{"formula": "Sc3AlO6", "sg": "R-3", "xc": "r2SCAN meta-GGA", "density [g/cm^3]": 3.90, "energy relative to competing phases [meV atom⁻¹]": -1, "atomization energy per atom [eV/atom]": 6.99}
{"formula": "LaTe2", "sg": "I4/mmm", "xc": "DFT (PBE)", "calculated band gap Eg [eV]": 0.00}
{"formula": "BN: monolayer hexagonal BN with 2 O added, and 1 B and 2 N removed, structure 957f96", "xc": "Our DFT code (PBEsol)", "energy change from the start [eV]": -2.38}
{"formula": "10^19.5 cm⁻³ Al-doped Ge–50 at.% Si grown at a temperature of 850 °C", "xc": "VASP (PBEsol)", "base-10 logarithm of the hole concentration per cm³": 19.50, "dopant supersaturation [eV]": -0.236}
{"formula": "TaV2SbO10", "sg": "P2_1/c", "case": "start: r²SCAN", "xc": "GW (G0W0@r2SCAN)", "calculated band gap Eg [eV]": 4.60}
{"formula": "CdZn3Se4", "sg": "P-43m", "xc": "r2SCAN meta-GGA", "optical dielectric constant calculated with r2SCAN": 6.48}
{"formula": "K2Cu11S7", "sg": "C2", "xc": "r2SCAN meta-GGA", "E_f [eV/atom]": -0.40}
{"formula": "TaPtGe", "sg": "Pnma", "xc": "r2SCAN meta-GGA", "cell volume per atom [Å^3/atom]": 16.0}
{"formula": "CaAl2O(BO3)2", "sg": "R-3c", "xc": "r2SCAN meta-GGA", "density [g/cm^3]": 2.41, "energy relative to competing phases [meV atom⁻¹]": 20, "atomization energy per atom [eV/atom]": 6.53}
{"formula": "Hf2CoGa8", "sg": "P4/mmm", "xc": "r2SCAN meta-GGA", "net magnetization [μB/atom]": 0.00}
{"formula": "Ca–P center in Ga18In18N36 (layer thickness 8 nm)", "xc": "VASP (HSE06 on PBE+U geometries)", "energy level above the valence-band maximum (VBM) [eV]": 0.8171, "log₁₀ τ_SRH [s]": -8.91, "internal quantum efficiency η_int at J = 1000 A·cm⁻² [%]": 8.27}
{"formula": "Cd2Ta2O7", "sg": "Fd-3m", "xc": "r2SCAN meta-GGA", "cell volume per atom [Å^3/atom]": 12.8, "experiment": "volume = 12.71 Å³/atom (diffraction)"}
{"formula": "Li-doped (10^16.35 cm⁻³) CuBr alloyed with 50% CuI and grown at 225 °C with an anion share of 0.95", "xc": "VASP (PBEsol with hybrid band edges)", "base-10 logarithm of the hole concentration per cm³": 18.19, "acceptor energy level [eV]": 0.194, "log10 of the compensating charge density in cm⁻³": 17.72}
{"formula": "Zr3Si5 contact to 2.5 × 10²⁰ cm⁻³ doped Si with 1/3 monolayer of B in atomic plane 2", "xc": "DFT (PBE)", "separation work [J m-2]": 2.75}
{"formula": "SrCaO2", "sg": "R-3m", "xc": "r2SCAN+rVV10", "self-trapping energy EST of a hole [eV]": 0.29, "self-trapped hole (STH) level above Ev [eV]": 1.04}
{"formula": "1.5 µm of AlGaAsP, doped to 1e15 cm⁻³", "xc": "DFT (PBEsol)", "formation energy relative to the binaries [meV atom⁻¹]": 24.0}
{"formula": "Fe6SiP2", "sg": "P-62m", "xc": "r2SCAN meta-GGA", "cell volume per atom [Å^3/atom]": 11.4}
{"formula": "Hf4CS(0001) surface", "sg": "P-6m2", "xc": "r2SCAN meta-GGA", "E_surf [J m-2]": 1.53}
{"formula": "HfSi2(130) surface", "sg": "Cmmm", "xc": "r2SCAN meta-GGA", "E_surf [J m-2]": 1.43}
{"formula": "CeThN2BrCl", "sg": "P4mm", "xc": "r2SCAN meta-GGA", "E_f [eV/atom]": -2.18}
{"formula": "YCu4Al8", "sg": "I4/mmm", "xc": "r2SCAN meta-GGA", "E_f [eV/atom]": -0.34}
{"formula": "RbI3", "sg": "Pnma", "xc": "r2SCAN+rVV10", "E_f [eV/atom]": -0.91, "experiment": "formation enthalpy = -346.4 kJ/mol (298.15 K, National Bureau of Standards evaluation of solid-state cell and decomposition-pressure data)"}
{"formula": "LaAu3O6", "sg": "R-3m", "xc": "r2SCAN+rVV10", "cell volume per atom [Å^3/atom]": 15.9}
{"formula": "Zn incorporated into Al18Ga18N36", "xc": "VASP (HSE06 on PBE+U geometries)", "decimal logarithm of the coefficient of hole capture [cm³/s]": -5.59, "radiative Cn [10⁻¹³ cm³/s]": 0.593}
{"formula": "MgAl2S4", "sg": "C222_1", "xc": "DFT (PBEsol)", "density [g/cm^3]": 2.21}
{"formula": "Tl2InGaF6", "sg": "Fm-3m", "xc": "r2SCAN+rVV10", "density [g/cm^3]": 6.83, "energy relative to competing phases [meV atom⁻¹]": 59, "atomization energy per atom [eV/atom]": 3.89}
{"formula": "LiRaPt2Al2", "sg": "Cmmm", "xc": "r2SCAN+rVV10", "cell volume per atom [Å^3/atom]": 21.2}
{"formula": "KCaBr3", "sg": "Cmcm", "case": "interstitial H", "xc": "r2SCAN, against HSE06's band edges", "depth of the hydrogen interstitial donor level below the conduction band edge [eV]": 2.52, "acceptor level above the VBM [eV]": 3.18, "deepest defect energy level (above the VBM or below the CBM, whichever is closer) [eV]": 2.52}
{"formula": "Ca3La8N9H2", "sg": "C2/m", "xc": "r2SCAN+rVV10", "density [g/cm^3]": 5.74, "energy relative to competing phases [meV atom⁻¹]": 6, "atomization energy per atom [eV/atom]": 5.39, "electronic DOS g(EF) [per eV per atom]": 0.10}
{"formula": "Pb3(BO3)2", "sg": "C2/m", "xc": "vdW-DF3-opt2", "cell volume per atom [Å^3/atom]": 15.1}
{"formula": "F–Si(O)(O)–Si–H dimer structure subjected to −1% applied strain", "xc": "DFT (PBE)", "energy cost of strain and steric crowding [eV per dimer]": 0.72, "ionization energy (IE) [eV]": 5.50}
{"formula": "Ir6Sn5B2", "sg": "P-62m", "xc": "DFT-LDA", "E_f [eV/atom]": -0.29}